Q: What does HSE06 give for a two-dimensional structure of rhombohedral BiSbSeTe2 [R3m] (2 layers) (remark: doubtful)?
A: The electron affinity χ is 4.33 eV.

Q: What does HSE06 give for a sheet of BAs [P63/mmc] (3 layers)?
A: The electron affinity χ is 4.84 eV.

Q: What does PBEsol give for the (100) surface of SnGe4Si [Imm2] (6.1 Å film, hydrogen-capped)?
A: The electron affinity χ is 3.55 eV.

Q: What does LDA give for the rhombohedral TiBi2AlO6 (11-20) surface [R-3] (5.5 Å film)?
A: The electron affinity χ is 3.82 eV.

Q: What does PBE give for the orthorhombic CaHgF4 (100) surface [Cmmm] (10.9 Å film)?
A: The electron affinity χ is 5.99 eV.

Q: What does r2SCAN give for the (0001) surface plane of geikielite (magnesium titanium trioxide) (9.4 Å film)?
A: The electron affinity χ is 1.65 eV.

Task: estimate the PBE result for Si substituting for C in a sheet of C (under +3.2% of biaxial strain in its plane, 1 in 32).
Answer: electron affinity χ 4.42 eV

Task: estimate the PBE+D3 result for a two-dimensional structure of Al3BN4.
Answer: electron affinity χ 2.04 eV

Task: estimate the PBE0+D3(BJ)-ATM result for the trigonal Zn2SeS (11-20) surface [P3m1] (7.8 Å film).
Answer: electron affinity χ 2.83 eV

Q: What does HSE06@PBE give for the wurtzite cadmium(II) telluride (11-20) surface (6.9 Å film)?
A: The electron affinity χ is 3.33 eV.
When CdTe (F-43m) is measured, the electron affinity is 4.28 eV.

Q: What does HSE06@PBE give for the (11-20) surface of LaLuO3 [P3m1] (7.5 Å film)?
A: The electron affinity χ is 1.12 eV.

Task: estimate the r2SCAN+D3(BJ) result for a two-dimensional structure of trigonal GeSSe [P3m1] (2 layers).
Answer: electron affinity χ 5.91 eV